* HfZrTiN₃ (space group No. 156), Vac_{Ti}⁰ center, vs. pure elements, 24 atoms/cell: MACE-MPA-0 (machine-learned potential) formation enthalpy 3.03 eV
* Ni₂AlBi (space group No. 31): PET-OMat-S (machine-learned potential) volume per atom 15.9 Å3/atom
* TaNbCN(11-20) (space group No. 156), 9.0 Å thick: PBE electronic density of states near the Fermi level (within about 0.2 eV) 0.595 states/eV per atom
* HfZrS₃Se (space group No. 156), Seᵢ⁰ center, vs. pure elements, 24 atoms/cell: LDA (remark: doubtful: it includes the strain energy of another functional's geometry) formation enthalpy 1.47 eV
* ordered ZnS₀.₇₅Se₀.₂₅(11-20) (space group No. 156), 5.7 Å thick: HSE06 conduction band minimum below the vacuum level 3.01 eV
* Cd₃Pr (space group No. 225): MACE-MPA-0 (machine-learned potential) (remark: not the ground state) ΔH_f -0.32 eV atom⁻¹; vs observed: formation enthalpy -155.2 kJ/mol (298 K, solution calorimetry in liquid Sn)
* Tl₂As₂SnS₆ (space group No. 147): PBE lattice parameter along the a axis 6.766 Å, length of lattice vector c 7.496 Å; vs observed: a = 6.68, c = 7.164 Å (diffraction)
* β-Ga2O3 (space group C2/m), (100) surface, 17.9 Å film: PBE+D3 ionization potential 6.98 eV
* alpha-quartz SiO₂(0001) (space group No. 154), 9.1 Å thick: PBEsol+D3 (remark: doubtful: it includes the strain energy of another functional's geometry) surface energy σ 2.54 J/m^2; vs observed: SiO2 (quartz, P3121): mean surface energy 0.78 J/m² (powder)
* ordered Sc₀.₆₂₅Al₀.₃₇₅N (space group No. 35): PBEsol volume per atom 10.2 Å3/atom
* Pt₂Ni(0001) (space group No. 164), 12.9 Å thick: WC theoretical band gap 0.00 eV
* BaSrTiSnO₆ (space group No. 47): LDA harmonic mean of the directional hole effective masses 1.087 m₀